Simulation summary

Calculations on AgRb5Se3 (P6_3/mmc, hexagonal) with r2SCAN meta-GGA yield a computed smallest direct gap of 2.23 eV.

With r2SCAN+rVV10, we obtain for Tl2Ti(BO3)2 (R-3) (no spin) a bulk modulus of 37 GPa.

With r2SCAN+U, we obtain for Mn3CrO8 (P1) a computed smallest direct gap of 0.82 eV.

Calculations on Fe9O10 (P-1, triclinic) (element: Fe) with r2SCAN meta-GGA yield a range of ⁵⁷Fe Mössbauer isomer shifts across sites of 0.32 mm/s and a ΔEQ(⁵⁷Fe) of 1.84 mm/s.

With r2SCAN+rVV10, we obtain for Co3Ni11Na3O28 (P1, triclinic) a modulus of elasticity in shear of 36 GPa and a Young's modulus E of 95 GPa.

With r2SCAN+rVV10, we obtain for HgLiPO4 (P-42_1m, tetragonal) a bulk modulus of 91 GPa.

Calculations on LiPaO3 (Immm) with r2SCAN meta-GGA yield an average volume per atom of 12 Å^3/atom.

With r2SCAN+rVV10, we obtain for CdBi2S4 (C2/m, monoclinic) a density of 6.41 g/cm^3, a decomposition energy (negative if stable) of -2 meV atom⁻¹ and a cohesive energy of the solid of 3.23 eV atom⁻¹.

Calculations on Zn2CuCa2Sb3 (P6_3/mmc, hexagonal) with HSE06 hybrid DFT yield a computed VBM–CBM gap of 0.2 eV.

Calculations on BeClF (P4_1, tetragonal) with r2SCANh yield a computed smallest direct gap of 8.05 eV, a density of 2.00 g/cm^3 and a decomposition energy (negative if stable) of 41 meV atom⁻¹.

Calculations on MnVTa (Imma, orthorhombic) with DFT (PBEsol) (remark: the magnetic order is undecided) yield a maximum magnetic moment on an individual atom of 0.40 Bohr magnetons, a saturation magnetization of 0.00 T, an absolute spin polarisation at the Fermi level of 0.0 % and a lowest energy among non-FM spin configurations, referenced to FM of -2 meV per magnetic atom.

Measurements on SrAl2O4 (P21) find a volume of 13.71 Å³/atom (diffraction) and a formation enthalpy of -2340.5 kJ/mol (298 K). With DFT (PBEsol), we obtain for strontium monoaluminate (SrAl2O4) (P2_1, monoclinic) (compare: elements) a V0 (PBEsol) of 13.62 Å^3/atom and an E_f (PBEsol) of -3.083 eV atom⁻¹.

With r2SCAN+rVV10, we obtain for HfMgF6 (Fm-3m, cubic) a density of 4.22 g/cm^3, a decomposition energy (negative if stable) of 20 meV atom⁻¹ and a cohesive energy of the solid of 5.73 eV atom⁻¹.

Calculations on SnBaNa2S4 (I-42d, tetragonal) with r2SCAN+rVV10 yield a net magnetic moment μ of 0.0 μ_B/atom.

With DFT (PBE), we obtain for Rh6Mn4TiHf (C2/m, monoclinic) a density of 9.94 g/cm^3, a decomposition energy (negative if stable) of 18 meV atom⁻¹, a cohesive energy of the solid of 5.60 eV atom⁻¹ and a Fermi-level density of states of 0.28 per eV per atom.

With DFT (PBE), we obtain for Ir2YB (P6_222, hexagonal) a density of 12.65 g/cm^3, a decomposition energy (negative if stable) of 85 meV atom⁻¹, a cohesive energy of the solid of 6.96 eV atom⁻¹ and a Fermi-level density of states of 0.56 per eV per atom.

Calculations on Ag2Cu3Ru2Gd12 (Imm2, orthorhombic) (temperature: 800) with PET-OMat yield an average coefficient of linear thermal expansion between 300 K and 800 K from MD simulations using a universal machine-learning potential of 13.9 10⁻⁶/K.

Calculations on CdBrCl (P6_3mc, hexagonal) with r2SCAN+rVV10 yield an E_form of -1.2 eV atom⁻¹.

Calculations on TcReMn2O6 (R3, rhombohedral) with r2SCAN meta-GGA yield an average volume per atom of 11 Å^3/atom.

Calculations on BaLu2ZnO5 (Imm2) with HSE06 hybrid DFT yield a computed VBM–CBM gap of 4.4 eV.

With HSE06 hybrid DFT, we obtain for ZrHfCa2O6 (P2_1/c, monoclinic) a computed VBM–CBM gap of 5.8 eV.

Calculations on V3OF5 (Pmn2_1, orthorhombic) with r2SCAN meta-GGA yield an E_form of -3.0 eV atom⁻¹.

Calculations on Pd2BiTlO6 (Cccm, orthorhombic) with r2SCAN+rVV10 yield an average volume per atom of 13 Å^3/atom.

With r2SCAN meta-GGA, we obtain for FeTh2S5 (C2/c) an E_form of -1.9 eV atom⁻¹.